Calculated properties

crystal; symmetry; case; theory; remark; result; measured
Cs4FeO3; P-1; -; r²SCAN; -; "lattice parameter a 7.048 Å; b 7.117 Å; lattice parameter c 10.02 Å"; -
SnGeSSe(100); No. 59; film thickness 9.9 Å; PET-OMat-S (machine-learned potential); -; surface formation energy 0.40 J/m^2; -
TbNiAl₂(001); No. 63; film thickness 3.4 Å; PBEsol; -; "mean nearest-neighbour distance 2.508 Å; slab thickness between the outermost nuclei 2.526 Å; smallest interatomic separation 2.448 Å"; -
beta-Ca₃N₂(101̄0); -; film thickness 3.5 Å; r²SCAN; -; computed energy gap 0.49 eV; bulk Ca3N2 (α, anti-bixbyite, Ia-3): band gap 1.55 eV
Rh₂Ga₂Ge(101̄0); No. 164; film thickness 14.3 Å; N12; doubtful: it includes the strain energy of another functional's geometry; surface formation energy 1.56 J/m^2; -
Ga₄Al₃P₃Sb₄; No. 160; point defect Si_P (site 3 of 3), 16.7% Si-doped; r2SCAN+D3(BJ); doubtful; "net spin magnetic moment per cell 0.144 μ_B; largest single-site spin moment (m_max) 0.034 μ_B"; -
SrCaTa₂N₂O₄; No. 6; -; PBEsol; -; "shear sound speed (polycrystalline) 3.442 km/s; Debye temperature from elastic constants 486.9 K"; -
Y₂PTe; No. 166; point defect As_P, 7.69% As-doped; r²SCAN; -; D(E) averaged from about 0.4 eV below to about 0.4 eV above E_F 0.347 states/eV per atom; -
Rb₂MgCl₂I₂; No. 139; point defect S_I, 1-in-10 replacement; r²SCAN; doubtful; largest single-site spin moment (m_max) 0.660 μ_B; -
ScS; No. 194; -; PET-OMat-S (machine-learned potential); -; mean atomic volume 18.2 Å^3/atom; ScS (Fm-3m): volume 17.23 Å³/atom (diffraction)
IrRh₄; -; (110) film, slab thickness ca. 8 Å, Miller indices {210} referred to the underlying cubic lattice; LDA; -; work function φ 5.00 eV; -
V2GaC; P63/mmc; -; MGGAC; -; D(E) averaged from about 0.4 eV below to about 0.4 eV above E_F 0.549 states/eV per atom; -
CaSnN₂; No. 122; neutral point defect Snᵢ, 32-site supercell, all Δμ = 0 relative to the elemental phases; r2SCAN+SOC; doubtful: it includes the strain energy of another functional's geometry; formation energy E_f 5.62 eV; -
DyNi₂P₂(100); No. 139; film thickness 3.8 Å; PBEsol; doubtful; D(E) averaged from about 0.2 eV below to about 0.2 eV above E_F 1.829 states/eV per atom; -
Ti₆GaSi; No. 187; point defect As_Si, 1-in-6 replacement; GAM; -; energy of substitution 1.05 eV; -
SrAgCuGe2; I-4m2; Al substituting for Ge, 10% Al; r²SCAN; -; "lattice parameter a 4.377 Å; lattice parameter c 10.47 Å; avg. dopant–NN distance (5 neighbors) 2.545 Å; change in average atomic volume 0.166 %"; -